Calculated properties

Calculations on delta-Pd₂Al₃ (space group P3̄m1) with r2SCAN meta-GGA yield a density of states within about 0.4 eV of the Fermi level of 0.224 states/eV per atom. With DFT (PBE), we obtain for I incorporated on the Te sublattice (I_Te) (6-fold site) in a sheet of InAlSTe₂ (7.14% I) (remark: doubtful) a work function of 5.34 eV. With SCAN, we obtain for ordered LaZn₀.₅Hg₀.₅ (space group Fm3̄m) (remark: doubtful: it includes the strain energy of another functional's geometry) an energy of mixing from LaZn and LaHg in the Pm-3m structure of 8.989 meV/atom. With HSE06@PBE, we obtain for the 2H-silicon carbide (112̄0) surface (space group P6₃mc) (4.6 Å film, hydrogen-capped) a calculated band gap of 4.70 eV. Experimentally, bulk SiC (P63mc) has a band gap of 3.33 eV (optical). Calculations on the half-Heusler titanium cobalt antimonide (110) surface (space group F4̄3m) (8.3 Å film) with DFT (PBE) yield a surface energy of 1.72 J/m2. With rev-vdW-DF2, we obtain for the IrPtSi₂ (100) surface (space group Pmn2₁) (7.1 Å film) a work function of 5.08 eV. With DFT (PBEsol), we obtain for the Cu₄TiS₄ (001) surface (space group I4̄2m) (10.5 Å film) an ionization energy of 5.63 eV. Calculations on the HfSiC₂ (112̄0) surface (space group P3m1) (8.3 Å film) with HSE03 yield an electron affinity of 2.71 eV. Calculations on AgSe (space group F-43m) with DFT (PBEsol) yield a density of states within about 0.4 eV of the Fermi level of 0.851 states/eV per atom. With r2SCAN+SOC, we obtain for the PTaC₂ (112̄0) surface (space group R3m) (15.2 Å film) (remark: doubtful: the cells may differ in a second way, such as a distortion that only some of them made, so their differences needn't come from the stated change) a density of states within about 0.2 eV of the Fermi level of 0.429 states/eV per atom. Calculations on the zirconium disilicide (001) surface (space group Cmcm) (7.3 Å film) with DFT (PBE) yield a work function of 4.35 eV. As measured, ZrSi2 (Cmcm) has a work function of 3.95 eV. With DFT (PBE), we obtain for ReFe₃ (space group P6₃/mmc) a lattice constant a of 5.083 Å, a lattice constant c of 4.048 Å, a density of 12.97 g/cm³, a mean distance to the nearest neighbour of 2.490 Å and a shortest distance between two atoms of 2.480 Å. Calculations on hexagonal Na3P (space group P63/mmc) with PET-MAD-S 1.6 (machine-learned potential) yield an energy of formation of -0.47 eV/atom. Experimentally, it has a formation enthalpy of -0.347 eV/atom (Na3As type). Calculations on B2 CuZn with MS2 (remark: doubtful) yield a density of states within about 0.4 eV of the Fermi level of 0.241 states/eV per atom. With RPBE, we obtain for Nb₃Cr₃Ga₂ (space group R32) a calculated band gap of 0.00 eV. Calculations on Cd₆Te₂S₃Se (space group Cm) with DFT (PBEsol) yield an energy of formation of -0.51 eV/atom.